| Compound | Space group | Case | Theory | Theoretical VBM–CBM gap [eV] | experiment |
|---|---|---|---|---|---|
| ordered CdSe0.25Te0.75 | Cm, monoclinic | (010) facet, 11.5 Å thick film | PBE | 1.29 | - |
| β-magnesium chloride | - | - | PBE0 | 7.47 | MgCl2 (R-3m): band gap = 9.2 eV |
| Sc2Te3 (scandium(III) telluride) | R-3m, rhombohedral | ultrathin sheet, 1L | PBE | 0.41 | - |
| Zn2As3I | C2/c, monoclinic | (001) facet, 3.9 Å thick film | HSE06@PBE | 1.81 | - |
| Mn2FeNi | P4mm, tetragonal | (110) facet, 3.5 Å thick film | LDA | 0.00 | - |
| beta-Si3N4 | P63/m | (0001) surface, 7.3 Å film | PBE0@PBE | 3.95 | bulk Si3N4 (Fd-3m): band gap = 4.85 eV (powder, soft X-ray emission and absorption) |
| ZnSnAsP | Cc, monoclinic | (010) facet, 4.1 Å thick film | r2SCAN | 1.21 | - |
| PbSi5Ge6 | Cm | - | LDA | 0.00 | - |
| cotunnite lead fluoride | - | - | GLLB-SC | 7.22 | PbF2 (CaF2 type, Fm-3m): band gap = 5.0 eV (approximate) |
| ordered AlAs0.5P0.5 | P-4m2, tetragonal | - | HSE06@PBE | 1.91 | - |
| Cs2TaCl6 | Fm-3m | (111) surface, 12.3 Å film | r2SCAN | 0.00 | - |
| LaIrGe3 | I4mm, tetragonal | (100) facet, 6.7 Å thick film | revPBE | 0.00 | bulk LaIrGe3 (I4mm): band gap = 0 eV (a metal, no gap) |